According to r2SCAN+SOC, CdScLaMg (space group Imm2) has a computed VBM–CBM gap of 0.00 eV.
According to r2SCAN meta-GGA, IrTi5 (space group Cmmm) has a V/N of 16.2 A^3/atom.
At the r2SCAN meta-GGA level, Zn3Ni3Si (space group R-3m) shows a calculated density of 7.552 g/cc, a mean NN distance of 2.410 Å, an a-axis lattice constant of 7.843 Å, a cell length c of 4.956 Å and a ⟨d⟩ from the Si site to its 6 NNs of 2.410 Å.
According to DFT (PBEsol), VZnAgS2O2 (space group C2) (remark: doubtful) has a bulk modulus B_0 of 16 GPa.
At the HSE06 hybrid DFT level, AuPd (space group I41/amd) (on the lattice of PtPd) (remark: doubtful) shows an average Fermi velocity of 7.606 10⁵ m/s.
According to HSE06 hybrid DFT, scandium sesquisulfide (Sc2S3) (space group Pnma) (remark: doubtful: the result may have an error that comes from the set-up or the analysis) has an average S-site bond length (first coordination sphere) of 2.684 Å.
At the PET-OMAD-S (machine-learned potential) level, zinc sulphide (ZnS) (space group P63mc) (+0.5% uniaxial strain along [1-100]) shows a V/N of 19.3 A^3/atom. Experiment gives unstrained ZnS (16-layer polytype, P63mc) a volume of 19.78 Å³/atom (diffraction).
At the DD-r2SCANH level, ScSrNaF6 (space group P312) shows a computed VBM–CBM gap of 13.03 eV.
At the HSE06 hybrid DFT level, Rh4As4SeS3 (space group R3) shows a V/N of 16.4 A^3/atom.
At the r2SCAN+rVV10 level, scandium aluminate (ScAlO3) (space group Pmc21) shows a computed minimum direct energy gap of 4.215 eV.
According to rVV10, OsOBr2 (space group Immm) has a V/N of 21.3 A^3/atom.
At the r2SCAN meta-GGA level, Ga4CdP4Se (space group R3m) (on the lattice of CdGa4As4Se) shows a lowest optical phonon frequency at Γ (imaginary shown as negative) of 41.60 cm^-1.
According to r2SCAN+D3(BJ), BiMg2PO6 (space group Cmcm) (remark: doubtful: it includes the strain energy of another functional's geometry) has a formation enthalpy of -2.53 eV atom⁻¹.
According to r2SCAN meta-GGA, SnRh2Y (space group I4/mmm) (+3% shear strain between [110] and [001]) has a lowest optical phonon frequency at Γ (imaginary shown as negative) of 115.3 cm^-1.
According to HSE06 hybrid DFT, PtLaBN (space group P4/nmm) (remark: doubtful: it includes the strain energy of another functional's geometry) has a formation enthalpy of -1.21 eV atom⁻¹.
According to DFT-LDA, CoRuCaSi2 (space group I-4m2) has a computed VBM–CBM gap of 0.00 eV.
According to HSE06 hybrid DFT, AlLiCs2Cl6 (space group Fm-3m) (remark: doubtful) has a hole effective mass (harmonic mean over directions) of 1.526 m_e.
According to DFT (PBEsol), magnesium iron hexahydride (Mg2FeH6) (space group Fm-3m) has a ν_VRH of 0.194, a longitudinal wave velocity of the polycrystalline aggregate of 7.709 km s⁻¹, a polycrystalline transverse sound velocity of 4.752 km s⁻¹ and a Debye temperature (elastic) of 813.4 K.
According to r2SCAN meta-GGA, TiSi4C5 (space group I-4) has a V/N of 10.9 A^3/atom.
At the PET-OMat-S (machine-learned potential) level, KTiF2Cl2 (space group P4/mmm) shows a modulus of rigidity (Hill average) of 22.19 GPa, a polycrystalline Young's modulus (Hill) of 57.13 GPa, a stiffness matrix element C11 of 132.2 GPa, a stiffness matrix element C12 of 16.01 GPa, a stiffness matrix element C13 of 13.20 GPa and a stiffness matrix element C33 of 71.09 GPa.
According to DFT (PBEsol), BiAg5F8 (space group C2/m) (on the lattice of Ag5InF8) has a mean NN distance of 2.284 Å and a ⟨d⟩ from the Bi site to its 6 NNs of 2.254 Å.
At the DFT (PBEsol) level, Ba4O3F2 (space group C2/m) shows a modulus of rigidity (Hill average) of 19.67 GPa, a polycrystalline Young's modulus (Hill) of 52.53 GPa, a ν_VRH of 0.335, a longitudinal wave velocity of the polycrystalline aggregate of 3.928 km s⁻¹ and a polycrystalline transverse sound velocity of 1.955 km s⁻¹.
At the optB88-vdW level, Sn3TaS5TeSe2 (space group Pm) shows a formation enthalpy of -0.53 eV atom⁻¹.
According to DFT-LDA, Na2HgS2 (space group I4/mmm) (remark: doubtful) has a m_e* of 0.34 m_e.